Computed values

We ran PET-OMat-S (machine-learned potential) on Co2MnIn (space group No. 225) and found that its volume is 13.3 Å³ per atom.
We ran DFT-HSE06 on Na2CdSnTe4 (space group No. 82) and found that its volume is 38.6 Å³ per atom.
We ran MACE-MPA-0 (machine-learned potential) on ScAsO4 (space group I41/a) and found that its volume is 10.8 Å³ per atom.
When strontium tungsten oxide (space group No. 13) is calculated with DFT-PBEsol, the volume is 13.8 Å³ per atom.
We ran SCAN on Ti2RhPdGa2 (space group No. 187) and found that its volume is 14.5 Å³ per atom.
We ran PET-OMAD-S (machine-learned potential) on AgCuAl6 (space group No. 225) and found that its volume is 15.4 Å³ per atom.
Measurements on SnO2 (P42/mnm) find a volume of 11.92 Å³/atom (diffraction). When stannic oxide (space group No. 12) is calculated with DFT-PBEsol, the volume is 12.9 Å³ per atom.
When GaAl2P3 (space group No. 44) (under an applied pressure of 8 GPa) is calculated with GFN1-xTB (tight binding), the volume is 19.8 Å³ per atom.
When InGa3As2Sb2 (space group No. 38) (under an applied pressure of 8 GPa) is calculated with PET-OMAD-S (machine-learned potential), the volume is 24.0 Å³ per atom.
We ran PET-OMat-S+D3(BJ) (machine-learned potential) on SnSi5C6 (space group P3m1) (-1.6% biaxial strain in the (0001) plane) and found that its volume is 10.8 Å³ per atom.
When In4AlSb5 (space group R3m) is calculated with DFT-r2SCAN, the volume is 34.0 Å³ per atom.
We ran MACE-MPA-0 (machine-learned potential) on magnesium indate (space group No. 63) and found that its volume is 12.0 Å³ per atom.
We ran PET-OMat-S (machine-learned potential) on BaScSb (space group No. 129) and found that its volume is 33.7 Å³ per atom.
We ran DFT-r2SCAN on Mg2ScNi3 (space group P4/mmm) and found that its volume is 14.4 Å³ per atom.
We ran DFT-r2SCAN on WCrSi2C4 (space group No. 156) and found that its volume is 11.3 Å³ per atom.
When MgYScIn (space group No. 216) is calculated with PET-OMAD-S (machine-learned potential), the volume is 23.7 Å³ per atom.
When In4GaP4Sb (space group No. 44) (under an applied pressure of 6 GPa) is calculated with GFN1-xTB (tight binding), the volume is 24.9 Å³ per atom.
As measured, HfSiO4 (I41/amd) has a volume of 10.73 Å³/atom (diffraction). When scheelite-type HfSiO4 (space group I41/a) is calculated with AM05, the volume is 9.6 Å³ per atom.
We ran PET-OMAD-S (machine-learned potential) on Sc2ZnIn (space group No. 123) and found that its volume is 19.8 Å³ per atom.
We ran DFT (LDA) on CuAl2-type CuIn2 (space group I4/mcm) and found that its volume is 18.6 Å³ per atom.
When BIn3N3P (space group No. 38) is calculated with DFT-r2SCAN, the volume is 14.8 Å³ per atom.
When CuNb2S6 (space group No. 2) is calculated with optPBE-vdW, the volume is 22.2 Å³ per atom.
When InAl2Te3 (space group No. 12) is calculated with HSE06+D3(BJ), the volume is 30.6 Å³ per atom.
In the lab, unstrained CdO (Fm-3m) shows a volume of 12.94 Å³/atom (diffraction). We ran DFT-PBEsol on wurtzite cadmium(II) oxide (biaxial ε_∥ = +3%, (10-10) plane) and found that its volume is 16.5 Å³ per atom.